Calculated properties

| compound | symmetry | system | theory | remark | result | expt. |
|---|---|---|---|---|---|---|
| MnFeSi2 | P21 | - | r2SCAN meta-GGA | - | magnetic moment per atom 0.78 μB/atom | - |
| Ga3OCl5 | P21/c | - | r2SCAN+rVV10 | - | incompressibility 11 GPa | - |
| WIrPt | Imm2 | spin-orbit: if heavy | the bands' velocities (r2SCAN, with PBEsol's spin-orbit correction) | - | plasma frequency (r2SCAN, with any SOC correction) 5.99 eV | - |
| Ti2Ta | P6/mmm, no. 191 | - | r2SCAN+rVV10 | - | magnetic moment per atom 0.00 μB/atom | - |
| SrLa2Si2S2 | R-3m, no. 166 | - | r2SCAN meta-GGA | - | mass density 4.70 g/cm3; energy relative to competing phases -22 meV per atom; atomization energy per atom 5.28 eV atom⁻¹; DOS(E_F) 0.25 per eV per atom | - |
| Nd2MnTe7 | Cmcm | - | r2SCAN+rVV10 | - | average volume per atom 31.5 A^3/atom | - |
| Te7S2 | C2, no. 5 | temperature: 300, bands: hse06, carriers: electrons, doping: 19 | phonons at Γ and the response to a field (r2SCAN+rVV10) | - | static dielectric constant ε_s (AMSET input) 25.7; effective polar optical phonon energy ħω_po 13 meV | - |
| Ca2PbS3 | Cmcm, no. 63 | - | r2SCAN+rVV10, averaged at 300 K | - | direction-averaged hole mass 0.23 m0 | - |
| Mg2NiCuGeP | Pmm2, no. 25 | - | DFT (PBEsol) | - | heat of formation -0.41 eV atom⁻¹ | - |
| PtS | P42/mmc, no. 131 | - | PBEsol, with HSE06's band energies | - | momentum relaxation time τ_m for holes 130 fs; c-axis hole mobility (tetragonal, trigonal or hexagonal crystal) 270 cm² V⁻¹ s⁻¹; μ_h (best axis, full matrix elements) 440 cm² V⁻¹ s⁻¹; thermopower magnitude at a hole density of 10¹⁸ cm⁻³ from the same model 440 μV K⁻¹; valence-band DOS mass m*_DOS based on HSE06 band energies 0.76 m0; μ_e ⊥ c (tetragonal, trigonal or hexagonal) 240 cm² V⁻¹ s⁻¹ | - |
| NaGdFe2Ti4O12 | P42mc, no. 105 | - | r2SCAN+U | - | computed E_gap 1.56 eV | - |
| Sr4Ti4O11 | Amm2, no. 38 | - | r2SCAN meta-GGA | the magnetic order is undecided | magnetic moment per atom 0.10 μB/atom | - |
| Pt2HfS6 | C2/m, no. 12 | - | r2SCAN+rVV10 | - | heat of formation -0.85 eV atom⁻¹ | - |
| SrAl2Ge2As2 | R-3m, no. 166 | - | HSE06 hybrid DFT | - | computed E_gap 0.47 eV | - |
| V7CrFe8Sb8 | F-43m, no. 216 | - | r2SCAN meta-GGA | - | average volume per atom 17.1 A^3/atom | - |
| Co3Ga3O8 | R-3m | - | r2SCAN meta-GGA | - | shear modulus 78 GPa; E-modulus 208 GPa | - |
| Pd2B | Pnnm | spin-orbit: if heavy | r2SCAN with the coupling to phonons | - | γ (r2SCAN, with SOC correction if any) 2.51 mJ/(mol K²) | - |
| Ba3Ga2Ge2 | Immm, no. 71 | - | phonons alone in r2SCAN, at 300 K | - | electron MFP at 300 K (r²SCAN, incl. SOC correction if any) 4.6 nm; ρ_ph(300 K) from r2SCAN with any SOC correction 102.26 μΩ-cm | - |
| K6O2Se | P-31m, no. 162 | - | the Bethe-Salpeter equation for an X-ray absorption spectrum (on r2SCAN's bands) | - | BSE-calculated cross-section σ at the first peak of the oxygen K-edge NEXAFS spectrum 0.90 Mb | - |
| W2ReC3 | P63/mmc, no. 194 | - | r2SCAN meta-GGA | - | magnetic moment per atom 0.00 μB/atom | - |
| Li5Cu3Ti3GeO12 | P-1, no. 2 | - | r2SCAN+U | - | magnetic moment per atom 0.00 μB/atom | - |
| Sb2S3 | R-3m, no. 166 | - | rev-vdW-DF2 | - | average volume per atom 24.4 A^3/atom | Sb2S3 (Pnma): volume = 24.37 Å³/atom (diffraction) |
| MgZn3O4 | Pm-3m, no. 221 | temperature: 300 | Boltzmann equation in r2SCAN | - | directionally averaged lattice contribution to the thermal conductivity at 300 K (DFT, r2SCAN) 13.0 W/m-K; lattice contribution to the thermal conductivity along the least conducting axis at 300 K, calculated by solving the BTE with the r²SCAN functional 13.03 W/m-K; r2SCAN Boltzmann-transport lattice thermal conductivity anisotropy (highest/lowest direction) at 300 K 1.00; average relative linewidth ⟨Γ/ω⟩ at 300 K from the r2SCAN phonon Boltzmann equation 4.10 %; proportion of κ_L due to wave-like phonon tunnelling at 300 K (Boltzmann equation, r2SCAN) 5.00 % | - |
| ilmenite-type MgGeO3 | R-3, no. 148 | temperature: 300 | r2SCAN meta-GGA | - | maximum directional lattice thermal conductivity at 300 K from the Boltzmann transport equation with r2SCAN 18.14 W/m-K; r2SCAN-BTE orientationally averaged lattice thermal conductivity at 300 K in the isotopically pure limit 17.46 W/m-K; four-phonon (4ph) share of scattering among the phonons responsible for heat transport at 300 K from the Peierls–Boltzmann equation in r2SCAN 2.7 %; phonon MFP at 50% of cumulative κ_L at 300 K from the Boltzmann transport equation with r2SCAN 66.9 nm; r2SCAN-BTE κ_l ∥ a at 300 K 18.14 W/m-K; b-axis κ_l at T = 300 K obtained by solving the BTE with the r²SCAN functional 18.14 W/m-K | - |
| Ca2Th4P5 | I4/mmm, no. 139 | - | r2SCAN meta-GGA | - | energy width ΔE of the transparent range above the lowest plasmon resonance 0.00 eV; spectral width of the hyperbolic region 0.00 eV; CIELAB chroma 13; perceptual lightness L* 52; CIELAB red–green component -2; b* -13 | - |
| Ta5CN4 | P-6m2 | - | r2SCAN meta-GGA | - | current spin polarization (I_maj − I_min)/(I_maj + I_min) 0.00 %; minimum plasma energy ħω_p over all directions 0.91 eV; largest principal value of the plasma frequency tensor 4.04 eV; ρλ product 21.2 10⁻¹⁶ Ω m²; resistivity × electron MFP, best axis 14.4 10⁻¹⁶ Ω m²; highest ρλ among the transport axes 316.9 10⁻¹⁶ Ω m² | - |
| MnFeNi6 | I4/mmm, no. 139 | - | r2SCAN meta-GGA | - | computed E_gap 0.00 eV | - |
| NaSrTaWO6 | P4mm, no. 99 | - | r2SCAN meta-GGA | - | average volume per atom 12.4 A^3/atom | - |
| YAgO2 | R-3m | - | HSE06 hybrid DFT | - | computed E_g (direct) 4.36 eV; mass density 5.75 g/cm3; energy relative to competing phases -20 meV per atom | - |
| WAlC2 | P63/mmc, no. 194 | - | r2SCAN, from the optical spectrum | - | free-carrier plasma frequency ω_p 4.33 eV | - |
| Ti2VO6 | Pmn21, no. 31 | - | r2SCAN+U | - | shear modulus 102 GPa; E-modulus 259 GPa | - |
| Ca3NdTbTe2Se3 | R3m, no. 160 | - | r2SCAN+rVV10 | - | average volume per atom 27.6 A^3/atom | - |